Simulation summary

| Compound | Symmetry | System | Method | Remark | Result | measured |
|---|---|---|---|---|---|---|
| cubic vanadium monoxide | - | (110) in-plane biaxial strain of +3% | PBEsol | - | magnetic moment 0.00 μB/atom | - |
| Sb2ClBr5 | Amm2 | on the lattice of Ru2ClBr5 | PBE+D3(BJ) | - | mean distance to the nearest neighbour 2.733 Å; mean distance from the Sb site to its 6 nearest neighbours 2.755 Å | - |
| Y₄Ni₃O₁₀ | I4/mmm | - | PBE+U | - | magnetic moment 0.23 μB/atom | - |
| Pb2Cd3ZnSe6 | P4/mmm | at 1 GPa | r2SCAN | - | volume 24.2 Å³/atom | - |
| kalininite (zinc thiochromite) | - | spins antiparallel between neighbouring (001) planes | PBE | - | volume 17.9 Å³/atom | ZnCr2S4 (Fd-3m): volume 17.78 Å³/atom (diffraction) |
| CoMoS₂Se₂ | - | sheet, in-plane uniaxial ε = +3%, ⊥ shortest lattice translation | PBEsol | - | density of states within about 0.2 eV of the Fermi level 0.552 states/eV per atom; spin polarisation near the Fermi level 54.13 %; largest spin moment on one atom 0.749 μB | - |
| MoAlB₃ | Cm | - | SevenNet-0 (machine-learned potential) | - | shear modulus (Hill average) 75.35 GPa; Young's modulus (Hill average) 201.3 GPa | - |
| 3R-MoSSe | R3m | (0001) in-plane biaxial strain of -2% | PBE+D3(BJ) | - | lattice constant a 3.153 Å; lattice constant c 18.68 Å; density 6.413 g/cm³; mean distance to the nearest neighbour 2.431 Å; shortest distance from Mo to its first shell of neighbours 2.390 Å; longest distance from Mo to its first shell of neighbours 2.514 Å | - |
| MnCoPtNi | Pmmm | - | r2SCAN | doubtful | mean Fermi velocity 4.755 10⁵ m/s | - |
| BaPbSn2O6 | Amm2 | +0.8% biaxial strain in the (001) plane | PW91 | - | calculated smallest direct gap 1.229 eV | - |
| Ca₂In₂O₅ | Ima2 | - | MACE-MPA-0 (machine-learned potential) | - | volume 14.7 Å³/atom | - |
| Ba₃Sn₂As₄ | P2₁/c | under uniaxial strain of +3.6% in the [001] direction | LDA | - | energy relative to the unstrained cell 6.257 meV/atom; uniaxial stress, positive in tension 1.817 GPa | - |
| Cu₂GaBSi₂ | P-6m2 | - | PET-OMAD-S (machine-learned potential) | - | formation energy 0.62 eV/atom | - |
| ordered BaZr₀.₅Ti₀.₅O₃ | Fm-3m | under uniaxial strain of -1% in the [110] direction | rigid-ion Morse (force field) | - | energy relative to the unstrained cell 1.035 meV/atom; uniaxial stress, positive in tension -2.438 GPa | - |
| SnZnTe₂ | - | sheet, biaxially strained in plane by +3% | HSE06@PBE | - | calculated band gap 1.50 eV | - |
| platinum diselenide (PtSe₂) | - | sheet | MACE-MPA-0 (machine-learned potential) | - | lowest optical phonon at the zone centre (negative if imaginary) 167.2 cm⁻¹ | - |